DFT (PBEsol) gives beta-cobalt a volume of 10.4 Å³/atom. Measurements on Co (Fm-3m) find a volume of 11.13 Å³/atom (diffraction).

PET-OMAD-S (machine-learned potential) predicts that L10 PtZn has a volume of 13.9 Å³/atom. In the lab, PtZn (P4/mmm) shows a volume of 14.40 Å³/atom (diffraction).

SevenNet-l3i5 (machine-learned potential) predicts that monoclinic Mg2C2O3S3 (C2, no. 5) has a volume of 18.5 Å³/atom.

PET-OMAD-S (machine-learned potential) gives orthorhombic WMo4 (Fmmm, no. 69) a volume of 15.4 Å³/atom.

DFT (PBEsol) gives W6AlSiC4 (P-6m2) a volume of 12.1 Å³/atom.

GFN1-xTB (tight binding) predicts that rhombohedral SiGe (R3m, no. 160) has a volume of 23.0 Å³/atom.

rigid-ion Morse (force field) gives tetragonal SrFe2ZrO6 (P4/mmm, no. 123) (at 6 GPa) a volume of 10.9 Å³/atom.

DFT (PBEsol) gives cubic Rb8SnGeS8 (F-43m, no. 216) a volume of 32.3 Å³/atom.